Crystal; Symmetry; System; Functional; Remark; Result; measured
Ba3Sr3Ag4Te14; P63/m, no. 176; -; r2SCAN+rVV10; -; average volume per atom 34 Å^3/atom; -
HfTa2N; P4/nmm, no. 129; (111) surface; r²SCAN; -; surface formation energy 2.4 J/m^2; -
PdSi4O9N2; P-1, no. 2; -; BSE on r2SCAN; -; "N K-edge XLD 18.19 Mb; BSE depth of the lowest-energy N K-edge XAS peak below the CBM 4.4 eV"; -
silicon(IV) oxide; Fdd2, no. 43; -; r²SCAN; without LO-TO splitting; highest-frequency Γ mode without LO–TO splitting 1255 cm⁻¹; SiO2 (rutile (stishovite), P42/mnm): highest zone-centre phonon = 967 cm⁻¹ (Raman scattering)